Calculated properties

Rh5Si3 (Pbam) | DFT (PBEsol) | mass density 9.56 g cm⁻³ | decomposition energy ΔEd (compound minus competing phases) 17 meV per atom | density of states at the Fermi energy 0.55 per eV per atom [lab value: density = 9.47 g/cm³ (Rh5Ge3 type)]
rhombohedral Y2Zr2N3 (R-3m, rhombohedral) | r2SCAN meta-GGA | cell volume per atom 15 Å³/atom
tetragonal Zr4TiSiSb2 (I4/mcm, tetragonal), (110) facet | DFT (PBEsol) | vacuum work function 4.0 eV
tetragonal MnZn2Ga (P4/mmm, tetragonal) | r2SCAN meta-GGA | modulus of rigidity (G) 56 GPa | E-modulus 138 GPa
Bi3AuO6 (P2/m) | HSE06 with spin-orbit coupling | Eg,dir − Eg (HSE06+SOC) 0.03 eV | SOC-induced band gap narrowing (HSE06) -0.01 eV
orthorhombic Nb5AlC2 (Immm, orthorhombic), (010) facet | r2SCAN meta-GGA | vacuum work function 3.5 eV
trigonal TiRh3Zn2 (P-3m1, trigonal) | r²SCAN+rVV10 | cell volume per atom 13 Å³/atom
rhombohedral Ca3Pt2 (R-3, rhombohedral) | r²SCAN+rVV10 | cell volume per atom 25 Å³/atom
cubic La3PtI3 (I4_132, cubic), (310) facet | r²SCAN+rVV10 | surface formation energy 0.6 J/m2
ZrSiTe (P4/nmm) | r²SCAN+rVV10 | cell volume per atom 22 Å³/atom [lab value: volume = 21.66 Å³/atom (295 K, diffraction)]
orthorhombic MgIrB (Pnma, orthorhombic) | r²SCAN+rVV10 | cell volume per atom 12 Å³/atom
CaLaMnNbO6 (Pc), neutral Mn vacancy | r²SCAN+U | total magnetic moment difference (cell with one vacancy minus perfect cell) 3 μB
tetragonal V2Ga5 (P4/mbm, tetragonal) | r2SCAN meta-GGA | E_form -0.3 eV atom⁻¹ [lab value: formation enthalpy = -116 kJ/mol (powder, 298 K, direct synthesis calorimetry)]
orthorhombic Li2CuCoO4 (Imma, orthorhombic) | r2SCAN meta-GGA | mass density 5.05 g cm⁻³ | decomposition energy ΔEd (compound minus competing phases) 10 meV per atom | cohesive energy Ec 4.40 eV atom⁻¹
monoclinic Ru2Ir3 (C2/c, monoclinic), (20-1) facet | r2SCAN meta-GGA | surface formation energy 2.6 J/m2
tetragonal Cu2CdSnTe4 (I-42m, tetragonal) | r²SCAN+rVV10 | mass density 6.06 g cm⁻³ | decomposition energy ΔEd (compound minus competing phases) 13 meV per atom | cohesive energy Ec 3.11 eV atom⁻¹ [lab value: density = 6.1318 g/cm³ (tetragonal, calculated from lattice parameters, X-ray diffraction)]
Ba5Al2Sb6 (Pbam) | HSE06 hybrid DFT | calculated band gap 0.5 eV
HfSn2Se4 (R-3m), (0001) surface | r²SCAN+rVV10 | surface formation energy 0.1 J/m2
cubic LuB12 (lutetium dodecaboride) (Fm-3m, cubic), (100) facet | r²SCAN+rVV10 | surface formation energy 3.0 J/m2
orthorhombic Zr3ZnGa3 (Cmcm, orthorhombic), (113) facet | r2SCAN meta-GGA | surface formation energy 1.6 J/m2
monoclinic Zn3Ta2O8 (C2/c, monoclinic) | HSE06 hybrid DFT | calculated band gap 5.5 eV [lab value: band gap = 4.5 eV (powder, UV-Vis diffuse reflectance)]
tetragonal Ba3In2O5Cl2 (I4/mmm, tetragonal) | r2SCAN meta-GGA | mass density 5.79 g cm⁻³ | decomposition energy ΔEd (compound minus competing phases) -4 meV per atom | cohesive energy Ec 4.83 eV atom⁻¹
cubic ordered VW0.5Mo0.5 (Fm-3m, cubic), (210) facet | r2SCAN meta-GGA | vacuum work function 4.1 eV
monoclinic KAgTeS3 (P2_1/c, monoclinic) | DD-r²SCANH with spin-orbit coupling | calculated band gap 3.1 eV [lab value: KAgTeS3 (β): band gap = 2.4 eV]